Calculations on O5Ta2 (I4_1/amd) with GGA-PBEsol yield a density of 7.61 g/cm3. Measurements on O5Ta2 (phase not stated) find a density of 8.2 g/cm³ (printed as specific gravity).
Calculations on Ag7Pd2 (P-31m) with r²SCAN+rVV10 yield a density of 10.93 g/cm3, an E_hull (compound itself excluded from the hull) of 17 meV per atom, an E_coh of 3.50 eV per atom and an electronic density of states at the Fermi level N(E_F) of 0.28 per eV per atom.
With DD-RSH-CAM, we obtain for α-MgCl2 (R-3m) a calculated electronic band gap of 9.41 eV. Measurements on MgCl2 (R-3m) find a band gap of 7.5 eV (estimated from Cl K X-ray emission and absorption spectra).
Calculations on K2NaScF6 doped with trivalent chromium at an applied pressure of 2 GPa with VASP and PySCF (embedded CASSCF) yield a ⁴A_2 → ²E transition energy of 2.443 eV, a vertical ⁴A_2 → ⁴T_2 transition energy of 1.847 eV, a ⁴T_2 absorption–emission Stokes shift of 0.311 eV and a luminescence energy of 1.536 eV.
Calculations on Ba2PtAu (Amm2) with GGA-PBE yield a volume per atom of 32.1 Å^3/atom.
Calculations on Zr2Ir2Zn (Immm) with r²SCAN yield a net spin moment of 0.00 μB per atom.
Calculations on F on a 4-fold site with a neighboring Sr atom in HfO2 for Δμ(O) = −1.6 eV with HSE (remark: Fermi level 2 eV below the conduction edge) yield a formation energy E_f of 0.325 eV.
Calculations on chalcopyrite As2GeMg with the study of doping limits (r²SCAN, against HSE06's band edges) yield an n-type doping limit below the conduction band minimum of 0.10 eV, a p-type doping limit above the VBM of 0.13 eV and a higher of the two doping limits, each measured into the gap from its band edge of 0.13 eV.
With r²SCAN+rVV10, we obtain for CrZr6I12 (R-3) a volume per atom of 34.0 Å^3/atom.
Calculations on β-O4SiTh with HSE yield a calculated electronic band gap of 6.98 eV.
Calculations on H in Rh containing 220 ppm Ir at 165 °C with PBE with harmonic transition-state theory and trapping yield a log10 of the effective diffusion coefficient in m² s⁻¹ of -11.89 and a log10 permeability (mol/m/s/Pa^0.5) of -14.79.
With r²SCAN+rVV10, we obtain for AcFO (R-3m) a volume per atom of 17.6 Å^3/atom.
Calculations on Nb3NiSi3 (C2/m) with r²SCAN yield a net spin moment of 0.00 μB per atom.
With r²SCAN+rVV10, we obtain for CsCaAs (P63/mmc) a density of 3.48 g/cm3, an E_hull (compound itself excluded from the hull) of 250 meV per atom and an E_coh of 2.85 eV per atom.
With r²SCAN, we obtain for H in an interstitial position (H_{i}) in Al4TbTh (P6/mmm) (remark: 4f moments left out) a binding energy of a single interstitial H atom of 0.30 eV, a relaxation volume of one H interstitial of -1.9 Å^3 and a change in total magnetization of the cell upon insertion of one H atom of 0.00 Bohr magnetons.
With r²SCAN+rVV10, we obtain for I4K3Tl (Pm-3m) a net spin moment of 0.00 μB per atom.
With r²SCAN, we obtain for Bi2CaCeO6 (P-1) a formation energy of -2.36 eV per atom.
With r²SCAN, we obtain for Ba2O6RhTa (Fm-3m) a calculated electronic band gap of 1.53 eV.
With r²SCAN+rVV10, we obtain for a (001) slab of As2Ba2HgRu2 (P2_1/m) a workfunction of 3.28 eV.
Calculations on the (001) surface of ScNb9 (P4/mmm) with GGA-PBE yield a specific surface energy of 1.35 J/m2.
Calculations on Er4Cu(PO3)(C2O4)2(HPO3)3·8H2O (P1) with r²SCAN (remark: 4f moments left out) yield a net spin moment of 0.00 μB per atom.
With r²SCAN+D4, we obtain for a (001) slab of BrLuTe (C2/m) an IP of 5.68 eV.
Calculations on H6LaLi2Na (Fm-3m) (element: H, temperature: 600, vacancies: 2) with PET-OMat, by classical dynamics yield a base-10 logarithm of the hydrogen tracer diffusivity D* (or its upper bound) at 600 K and 2% vacancies on the H sublattice, by MD using a universal MLIP of -6.05 cm²/s, a log10 partial ionic conductivity of hydrogen at 600 K with 2% of H sites unoccupied (MD with a universal ML force field, value or upper bound) of -0.73 S/cm and an Arrhenius activation energy of hydrogen diffusivity with 2% of hydrogen sites unoccupied from MD simulations using a foundation potential of 0.30 eV.
With GGA-PBE, we obtain for CsPt2Si (R-3m) a density of 8.65 g/cm3, an E_hull (compound itself excluded from the hull) of 146 meV per atom, an E_coh of 4.48 eV per atom and an electronic density of states at the Fermi level N(E_F) of 0.42 per eV per atom.
With HSE (33% exact exchange), we obtain for SnS (dopant: Na, doping density: 10^19.2/cm³, growth: 500 °C at anion share 0.9) an acceptor level E_A of 0.00140 eV.
With r²SCAN+rVV10, we obtain for Cu3KTe2 (C2/m) a formation energy of -0.38 eV per atom.
With r²SCAN, we obtain for Ca2Ge2MgO7 (P-42_1m) a formation energy of -2.57 eV per atom.
Calculations on Na2SiTeO6 (R3) with HSE yield a calculated minimum direct band gap of 5.40 eV.
With BEEF-vdW against the same mixture, we obtain for As2BaMo2 (Immm) (compare: mixture) a BEEF-vdW energy relative to the mixture of competing phases of 66 meV per atom.
With the study of doping limits (r²SCAN+rVV10, against HSE06's band edges), we obtain for BaSc2Te4 (Pnma) a p-type doping limit above the VBM of -0.81 eV and an n-type doping limit below the conduction band minimum of -0.58 eV.
With HSE, we obtain for N2ScZr (R-3m) a calculated electronic band gap of 0.00 eV.
With G0W0 from r²SCAN, we obtain for tetragonal BiOBr (P4/nmm) a calculated direct–fundamental quasiparticle gap difference (G₀W₀, electron–hole interaction neglected) of 0.40 eV.